Task: estimate the PBE result for a (11$\bar{2}$0)-oriented trigonal ordered Hg$_{0.5}$Cd$_{0.5}$Se surface (space group No. 156) (6.6 Å thick).
Answer: γ$_{surf}$ 0.18 J/m2

Task: estimate the r2SCAN+D3(BJ)-ATM result for a free-standing 2D crystal of rhombohedral WS$_2$ (2L).
Answer: EA 4.02 eV

Task: estimate the HSE06@PBE result for a free-standing 2D crystal of monoclinic SnPt$_2$S$_6$ (space group No. 12) (1-layer-thick film).
Answer: ionization potential (IP) 6.71 eV

Task: estimate the PW91 result for a (001)-oriented bcc Fe surface (space group No. 229) (9.9 Å thick).
Answer: density of electronic states g(E) within roughly 0.2 eV on either side of the Fermi level 1.189 states/eV per atom, spin polarization near the Fermi level -6.96 % and maximum atom-resolved spin moment 2.922 μ_B

Task: estimate the LDA result for In3Al3SbP5 (space group Cm).
Answer: ρ$_{calc}$ 4.106 g/cm^3, mean nearest-neighbour distance 2.416 Å, lattice constant a 7.037 Å, unit-cell parameter b 12.20 Å, unit cell dimension c 7.015 Å and interaxial angle β in the conventional cell 109.4 deg

Task: estimate the r2SCAN+rVV10 result for monoclinic ordered WS$_{1.5}$Se$_{0.5}$ (space group No. 6).
Answer: calculated minimum direct band gap 1.661 eV

Task: estimate the r2SCAN result for the (110) surface of Cs2MoTlF6 (space group Fm-3m) (6.8 Å film).
Answer: mean nearest-neighbour distance 2.272 Å, extent of the slab's atomic coordinates along the surface normal 5.135 Å and minimum interatomic distance 2.010 Å

Task: estimate the SCAN result for a neutral missing silicon atom (site 2 of 9) in monoclinic ordered Ge$_{0.1}$Si$_{0.9}$ (space group No. 8) (supercell size: 30 atoms, chemical potential limit: Si-rich) (remark: doubtful: it includes the strain energy of another functional's geometry).
Answer: energy of formation 4.26 eV

Q: What does PBEsol give for triclinic Y$_2$TaNbO$_8$ (space group No. 2)?
A: The cell volume per atom is 13.0 Å³ per atom.

Q: What does r2SCAN give for Bi substituting for In in In (space group Im-3m) (1 in 32) (remark: doubtful)?
A: The density of electronic states g(E) within roughly 0.4 eV on either side of the Fermi level is 0.538 states/eV per atom.

Q: What does SevenNet-0 (machine-learned potential) give for a (101)-oriented tetragonal BaNi$_2$P$_2$ surface (space group No. 139) (7.5 Å thick)?
A: The γ$_{surf}$ is 0.52 J/m2.

Q: What does PET-OMat-S (machine-learned potential) give for a (100)-oriented orthorhombic ordered Zr$_{0.5}$Ti$_{0.5}$Si surface (space group No. 31) (5.6 Å thick)?
A: The γ$_{surf}$ is 1.79 J/m2.

Task: estimate the PBE result for a zinc dopant on an indium site (4-fold site) in rhombohedral In$_2$CS (space group No. 160) (substitution level 1/14) (remark: doubtful: the moment doesn't fit the electron count, so bands are partly filled on this k-mesh).
Answer: net spin magnetisation per cell 0.519 μ_B and maximum atom-resolved spin moment 0.029 μ_B

Q: What does r2SCAN+D4 give for a sheet of Al2SeS (space group R3m) (1 layer)?
A: The calculated E$_{gap}$ is 2.39 eV.

Task: estimate the r2SCAN result for a (110)-oriented rock-salt NaBr surface (space group No. 225) (12.5 Å thick) (remark: doubtful: it includes the strain energy of another functional's geometry).
Answer: γ$_{surf}$ 0.32 J/m2
As measured, NaBr (Fm-3m) has a surface energy of 0.178 J/m² ((001) face, extrapolated to 0 K, cleavage or contact angle).

Q: What does r2SCAN+rVV10 give for an antimony dopant on a tellurium site (site 6 of 7) in monoclinic ordered WSe$_{0.25}$Te$_{1.75}$ (space group No. 8) (substitution level 1/14)?
A: The lattice constant a is 28.83 Å, the unit-cell parameter b is 3.508 Å, the unit cell dimension c is 6.068 Å, the average distance from the impurity site to the 3 nearest atoms is 2.759 Å and the ΔV/V (per-atom volumes) is -0.372 %.

Q: What does MACE-MPA-0 (machine-learned potential) give for orthorhombic CuAlH$_4$ (space group No. 65)?
A: The cell volume per atom is 8.4 Å³ per atom.

Q: What does PBEsol give for a (100)-oriented orthorhombic TiWO$_5$ surface (space group No. 31) (3.8 Å thick)?
A: The EA is 4.25 eV.

Q: What does LDA give for a neutral hydrogen interstitial in hexagonal La$_2$NiSi$_3$ (space group No. 187) (24-atom host supercell, chemical potentials taken from the elemental phases)?
A: The energy of formation is -0.65 eV.

Task: estimate the PBE+D3(BJ) result for a free-standing 2D crystal of monoclinic In$_5$GaTe$_2$Se$_4$ (space group No. 8) (1-layer-thick film).
Answer: hole effective mass m$_h$* harmonically averaged over directions 0.244 m_e

Task: estimate the SevenNet-0 (machine-learned potential) result for the (110) surface of Li2AuGa (space group F-43m) (4.4 Å film).
Answer: γ$_{surf}$ 0.54 J/m2

Task: estimate the r2SCAN+SOC result for trigonal ordered Sn$_{0.5}$Ge$_{0.5}$ (space group No. 164).
Answer: density of electronic states g(E) within roughly 0.4 eV on either side of the Fermi level 0.181 states/eV per atom

Q: What does HSE06@PBE give for the (010) face of baddeleyite (ZrO$_2$) (10.4 Å thick)?
A: The ionization potential (IP) is 4.76 eV.

Task: estimate the PBEsol result for face-centered cubic Au.
Answer: lattice constant a 4.104 Å, ρ$_{calc}$ 18.93 g/cm^3, mean nearest-neighbour distance 2.902 Å and mean bond length at the Au site for 12-fold coordination 2.902 Å
In the lab, it shows a = 4.079 Å (fcc, 298 K, X-ray diffraction) and a density of 19.3 g/cm³ (pure).

Q: What does MACE-MPA-0 (machine-learned potential) give for neutral antisite aluminum on the gallium sublattice in tetragonal Ag$_2$AlGaS$_4$ (space group No. 82) (32-atom host supercell, chemical potentials taken from the elemental phases)?
A: The energy of formation is -0.98 eV.

Task: estimate the PBE0@PBE result for a neutral missing sulfur atom (site 4 of 5) in monoclinic ordered Hg$_{0.4}$Zn$_{0.6}$S (space group No. 8) (cell size N$_{atoms}$ = 30).
Answer: calculated largest E$_g$ near the Fermi energy 2.072 eV and calculated E$_{LUMO}$ − E$_{HOMO}$ 2.072 eV

Q: What does PBE0@PBE give for HfZrO4 (space group Pc)?
A: The calculated E$_{gap}$ is 6.68 eV.

Task: estimate the r2SCAN+D3(BJ) result for a free-standing 2D crystal of β-GaS (space group No. 194) (4L).
Answer: ionization potential (IP) 5.95 eV
In experiments on GaS (P63/mmc), the ionisation energy is 6.5 eV (ultraviolet photoemission in ultrahigh vacuum).

Q: What does MACE-MPA-0 (machine-learned potential) give for a neutral missing aluminum atom (next to 6 Al, 2 Ni and 5 Pt) in rhombohedral Pt$_3$NiAl$_4$ (space group No. 146) (-0.5% biaxial strain in the (0001) plane (cubic {111}), 32-atom supercell, referenced to the pure elements)?
A: The energy of formation is 2.28 eV.

Q: What does SevenNet-l3i5 (machine-learned potential) give for cubic Li$_2$AgIn (space group No. 216)?
A: The formation energy is -0.30 eV/atom.

Q: What does SCAN give for triclinic GeSn$_3$PO$_7$ (space group No. 1) (close dopant pair) (remark: doubtful: it includes the strain energy of another functional's geometry)?
A: The defect pairing energy (negative when pairing is favourable) is -1.999 eV.

Task: estimate the SCAN result for a sulfur dopant on an iodine site in orthorhombic KIF$_4$ (space group No. 69) (substitution level 1/4).
Answer: calculated largest E$_g$ near the Fermi energy 2.318 eV and calculated E$_{LUMO}$ − E$_{HOMO}$ 2.318 eV